DFT results

According to r²SCAN-L, hexagonal PbS in P6₃mc, No. 186 (+2% biaxial strain in the (0001) plane) has an average electron effective mass of 0.24 m_0. Experiment gives unstrained PbS (halite, Fm-3m) an electron mass of 0.16 m_e (density-of-states).
According to GFN1-xTB (tight binding), rhombohedral In₄AlP₄As in R3m, No. 160 (-1% biaxial strain in the (11-20) plane) has a strain-induced change in total energy of 1.692 meV atom⁻¹ and a mean in-plane normal stress in the tension-positive convention of -1.060 GPa.
According to PBEsol, trigonal In₄NAsBi₂ in P3m1, No. 156 has a D(E) averaged from about 0.2 eV below to about 0.2 eV above E_F of 0.361 states/eV per atom.
At the r2SCAN level, triclinic CuWO₄ shows a cell length a of 4.691 Å, a unit-cell edge length b of 4.897 Å, a unit-cell parameter c of 5.875 Å, a ρ of 7.742 g cm⁻³, a mean nearest-neighbour distance of 1.854 Å and a shortest center-to-vertex distance in the O coordination polyhedron of 1.787 Å. Measurements on CuWO4 (P-1) find a = 4.709, b = 5.845, c = 4.884 Å (triclinic cuproscheelite, powder x-ray diffraction, on the paper's own axes) and a density of 7.5 g/cm³ (298 K).
According to N12-SX, hexagonal LiBiO₂ in P6₃/mmc, No. 194 has an energy at which optical absorption first reaches 10 per micrometre of 3.630 eV, a reflectivity at 589 nm of 14.58 %, a refractive index at a wavelength of 589 nm of 2.235, a k (589 nm) of 0.000, a refractive index at a wavelength of 193 nm of 1.796 and a k (193 nm) of 1.371.
According to PBEsol, rhombohedral BaBi₂Al₂O₇ in R32, No. 155 (-2% uniaxial strain along [0001]) has a volume of 17.3 A^3/atom.
At the HSE06 level, rhombohedral In₂S₃ in R3̄c, No. 167 (+1.8% shear strain between [11-20] and [1-100]) shows a theoretical E_g (direct) of 1.687 eV, a harmonic average of the effective mass of holes over crystal directions of 0.646 m_0, a strain-induced change in total energy of 0.632 meV atom⁻¹ and a tangential stress of 0.508 GPa. Experimentally, unstrained In2S3 (β, I41/amd) has a smallest direct gap of 2.03 eV (300 K, optical).
At the HSE06 level, rhombohedral Sc₂NiAlO₆ in R3, No. 146 shows a net magnetization of 0.10 Bohr magnetons per atom.